{"formula": "HgCd2Te3", "sg": "Imm2", "xc": "Stillinger-Weber (force field)", "volume [Å³ per atom]": 33.9}
{"formula": "RhPdNi2Ge2", "sg": "P4mm", "case": "-0.75% uniaxial strain along [100]", "xc": "r2SCAN", "volume [Å³ per atom]": 13.2}
{"formula": "NbS2 (niobium disulphide)", "sg": "P63/mmc", "case": "-3% uniaxial strain along [11-20]", "xc": "r2SCAN+D3(BJ)", "volume [Å³ per atom]": 18.8}
{"formula": "Ni3Co2", "sg": "C2/c", "xc": "r2SCAN", "volume [Å³ per atom]": 10.6}
{"formula": "Ti2FeAuCo2Al2", "sg": "P-4m2", "case": "+1.5% biaxial strain in the (001) plane", "xc": "PBEsol", "volume [Å³ per atom]": 13.1}
{"formula": "CdHg2ZnS4", "sg": "P3m1", "xc": "LDA", "volume [Å³ per atom]": 22.8}
{"formula": "Sr2FeWO6 (strontium iron tungstate)", "sg": "Fm-3m", "case": "spins alternating (001) planes", "xc": "PBEsol", "volume [Å³ per atom]": 11.8, "experimental value": "Sr2FeWO6 (P21/c): volume 12.57 Å³/atom (diffraction)"}
{"formula": "Be3CdMg3S7", "sg": "R3m", "xc": "r2SCAN", "volume [Å³ per atom]": 19.3}
{"formula": "LiAgPbSe2", "sg": "P2/c", "xc": "r2SCAN", "volume [Å³ per atom]": 24.8}
{"formula": "PtLi8", "sg": "I4/mmm", "xc": "PET-OMAD-S (machine-learned potential)", "volume [Å³ per atom]": 16.7}
{"formula": "Hf2SnSe6", "sg": "R-3", "xc": "HSE06+D3", "volume [Å³ per atom]": 26.3}
{"formula": "Tl3MnCl5", "sg": "I4/mcm", "xc": "PET-OMat-S (machine-learned potential)", "volume [Å³ per atom]": 30.6}
{"formula": "TiWNiAl5", "sg": "P2", "case": "-1.5% uniaxial strain along [010]", "xc": "r2SCAN", "volume [Å³ per atom]": 14.4}
{"formula": "K2SrPbSi2O7", "sg": "P3", "xc": "PBEsol", "volume [Å³ per atom]": 16.8}
{"formula": "Ti2Te", "sg": "P63/mmc", "xc": "r2SCAN", "volume [Å³ per atom]": 20.2}
{"formula": "TiZnCd2In3", "sg": "C2/m", "xc": "HSE06", "volume [Å³ per atom]": 22.2}